{"formula": "NaInO2", "sg": "R-3m", "xc": "PBEsol", "volume [Å³/atom]": 12.5}
{"formula": "CaFe2O4-type strontium indate", "case": "uniaxially strained by -1.2% along [001]", "expt.": "unstrained SrIn2O4 (Pnma): static permittivity = 12.3 (polycrystal, 96.5% dense, microwave dielectric measurement)", "xc": "r²SCAN", "static dielectric constant": 13.3}